Calculated properties

Compound	Space group	System	Functional	Largest spin moment on one atom [μB]	measured
orthorhombic FeKCsGeTe4	I222	-	PBE0-1/3	3.660	-
monoclinic VSeBr	P21/m	P = 2 GPa	DFT (LDA)	1.657	-
trigonal RuOsCaO6	P312	using the SrOsRuO6 cell parameters	PBEsol+SOC	0.000	-
rhombohedral SnNiF6	R-3	uniaxial [0001] strain of -2%	DD-r2SCANH	1.860	-
Sr2K2NiO2S2	I4/mmm	on the lattice of Sr2K2NiO2Se2	hybrid DFT (HSE06)	1.760	-
orthorhombic ordered CuSn0.5Si0.5O3	Pmm2	using the Cu2SnGeO6 cell parameters	v2-sregTM	0.665	-
orthorhombic FeO (ferrous oxide)	Cmcm	-	hybrid DFT (HSE06)	3.600	FeO (Fm-3m): ordered moment 4.03 μB (for Fe, for the composition Fe₀.₉₉O, at 8 K, by neutron diffraction, on a powder)
GdOF	R-3m	-	PBEsol+U	6.847	-